{"formula": "MoNiP", "sg": "P-62m", "xc": "r²SCAN", "density [g/cm³]": 8.473, "mean distance to the nearest neighbour [Å]": 2.296, "lattice constant a [Å]": 5.808, "lattice constant c [Å]": 3.735, "mean distance from Mo to its 15 nearest neighbours [Å]": 2.760, "measured": "density = 8.26 g/cm³ (ordered Fe2P (C22) type, measured density), a = 5.861, c = 3.704 Å (diffraction)"}
{"formula": "Rh3CoGa4", "sg": "P4/mmm", "case": "(110) surface, 4.2 Å film", "xc": "PBEsol+SOC", "calculated band gap [eV]": 0.00}
{"formula": "LiSc2NbO6", "sg": "R3", "case": "neutral Nb vacancy, 40-atom cell, from the pure elements", "xc": "mBEEF", "remark": "doubtful: it includes the strain energy of another functional's geometry", "defect formation energy [eV]": 16.11}
{"formula": "Sc4LiAg3Se8", "sg": "I-4", "xc": "r²SCAN", "hole mass (harmonic mean over directions) [m_e]": 0.575, "energy of mixing from ScAgSe2 and ScLiSe2 in the P-421m structure [meV/atom]": 0.071}
{"formula": "orthorhombic Au₂In₄TiZr", "sg": "No. 65", "xc": "SevenNet-0 (machine-learned potential)", "volume [Å³/atom]": 20.7}
{"formula": "tetragonal Pd₂ScY", "sg": "No. 123", "case": "(110) surface plane, film thickness 9.5 Å", "xc": "PET-MAD-S 1.6 (machine-learned potential)", "surface energy [J/m2]": 1.12}
{"formula": "tetragonal MoNTa", "sg": "No. 129", "case": "(110) surface plane, film thickness 10.8 Å", "xc": "MS-B86bl", "work function [eV]": 3.58}
{"formula": "rhombohedral yttrium(III) selenide (Y₂Se₃)", "sg": "No. 167", "case": "(101̄1) surface plane, film thickness 5.9 Å", "xc": "HSE", "electron affinity [eV]": 3.42}
{"formula": "rhombohedral Cu₂GaRuSc₄", "sg": "No. 166", "case": "(101̄0) surface plane, film thickness 5.3 Å", "xc": "HSE", "calculated band gap [eV]": 0.00}
{"formula": "hexagonal CuGe₂La₂Ni", "sg": "No. 187", "xc": "MS1", "remark": "doubtful: it includes the strain energy of another functional's geometry", "energy of formation [eV/atom]": -0.71}
{"formula": "monoclinic BaCoO₈S₂", "sg": "No. 12", "case": "neutral point defect Coᵢ, supercell size: 36 atoms", "xc": "WC", "net spin moment of the cell [μB]": 9.999, "largest spin moment on one atom [μB]": 2.285}
{"formula": "monoclinic Cd₂Pb₄Se₃Te₃", "sg": "No. 8", "case": "neutral point defect v_Pb (site 2 of 4), supercell size: 36 atoms", "xc": "HSE", "calculated widest gap near the Fermi level [eV]": 0.876, "calculated gap between filled and empty levels [eV]": 0.000}
{"formula": "rhombohedral Ni₂Se₃Te", "sg": "No. 166", "xc": "optPBE-vdW", "density of states within about 0.4 eV of the Fermi level [states/eV per atom]": 0.604}
{"formula": "monoclinic AsCsZn", "sg": "No. 12", "xc": "GGA-PBEsol", "bulk modulus [GPa]": 21}
{"formula": "tetragonal CuSr₂", "sg": "No. 140", "xc": "r2SCAN+SOC", "calculated band gap [eV]": 0.00}
{"formula": "Rb6Zr3S2F16", "sg": "P1", "case": "far pair", "xc": "GGA-PBEsol", "interaction energy of the pair (negative for attraction) [eV]": -3.328}
{"formula": "trigonal HfTe₁₀Ti₄", "sg": "No. 164", "case": "point defect As_Te (site 5 of 5), 1/30 substitution", "xc": "optPBE-vdW", "density of states within about 0.4 eV of the Fermi level [states/eV per atom]": 0.473}
{"formula": "Rb2CaCl2I2", "sg": "I4/mmm", "case": "neutral Rb-on-Ca antisite, 35-atom cell, from the pure elements", "xc": "LDA", "remark": "doubtful: it includes the strain energy of another functional's geometry", "defect formation energy [eV]": 3.89}
{"formula": "MnFe4", "sg": "I4/mmm", "case": "(001) surface, 21.0 Å film", "xc": "GGA-PBEsol", "work function [eV]": 4.03}
{"formula": "WRu2Zn", "sg": "Fm-3m", "case": "(110) surface, 6.4 Å film", "xc": "HSE", "remark": "doubtful", "density of states within about 0.2 eV of the Fermi level [states/eV per atom]": 0.704}
{"formula": "orthorhombic Ge₄La₂PdRh", "sg": "No. 38", "case": "(110) surface plane, film thickness 7.7 Å", "xc": "HISS", "work function [eV]": 3.72}
{"formula": "AlC₂Ta₃ MAX phase", "case": "vanadium replacing Ta (3-fold site), 1/24 substitution", "xc": "r²SCAN", "substitution energy [eV]": 0.25}
{"formula": "chalcopyrite copper aluminum ditelluride", "case": "point defect Ti_Cu, 1/8 substitution", "xc": "PBE0-1/3", "remark": "doubtful", "calculated widest gap near the Fermi level [eV]": 1.492, "calculated gap between filled and empty levels [eV]": 1.492, "measured": "undoped CuAlTe2 (chalcopyrite, I-42d): band gap = 2.06 eV (300 K)"}
{"formula": "orthorhombic AsLa₄Te₃", "sg": "No. 65", "case": "point defect Cl_Te (site 2 of 2), 1/12 substitution", "xc": "LDA", "remark": "doubtful: it includes the strain energy of another functional's geometry", "substitution energy [eV]": -0.29}
{"formula": "Co4Ni5", "sg": "I4/mmm", "case": "(100) surface, 11.0 Å film", "xc": "LDA", "remark": "doubtful: it includes the strain energy of another functional's geometry", "surface energy [J/m2]": 3.33}
{"formula": "portlandite CaH₂O₂", "case": "neutral point defect v_Ca, supercell size: 45 atoms", "xc": "r2SCAN+D3(BJ)", "mean outward shift of the defect site's first shell of neighbours [Å]": 0.359, "largest shift of a host atom [Å]": 0.359}
{"formula": "D03 Fe3Ga", "sg": "Fm-3m", "xc": "HSE", "density of states within about 0.4 eV of the Fermi level [states/eV per atom]": 0.421, "spin polarisation near the Fermi level [%]": -47.76, "largest spin moment on one atom [μB]": 3.218, "measured": "ordered moment = 1.5 μB (for Fe, 298 K, site A)"}
{"formula": "tetragonal cobalt distannide (CoSn₂)", "sg": "No. 140", "case": "point defect Nb_Sn, 6.25% Nb doping", "xc": "r²SCAN", "lattice constant a [Å]": 6.276, "lattice constant c [Å]": 5.429, "mean distance from the doped site to its 15 nearest neighbours [Å]": 3.095, "change in volume per atom [%]": -1.090}
{"formula": "tetragonal Nb₂Si₂Ta", "sg": "No. 127", "xc": "rSCAN", "density of states within about 0.4 eV of the Fermi level [states/eV per atom]": 0.521}
{"formula": "tetragonal Pt₁₂SnY₃", "sg": "No. 123", "case": "neutral point defect Oᵢ, supercell size: 32 atoms", "xc": "r²SCAN", "density of states within about 0.4 eV of the Fermi level [states/eV per atom]": 0.528}
{"formula": "monoclinic NiSi₄Ti₂Zr", "sg": "No. 6", "xc": "TM", "remark": "doubtful: the average over energy may be far from the value at the Fermi level itself, and can even change the other way", "density of states within about 0.4 eV of the Fermi level [states/eV per atom]": 0.581}
{"formula": "Ti6Ni7Al16", "sg": "Fm-3m", "case": "neutral Ti vacancy, 29-atom cell, from the pure elements", "xc": "BEEF-vdW", "defect formation energy [eV]": 2.57}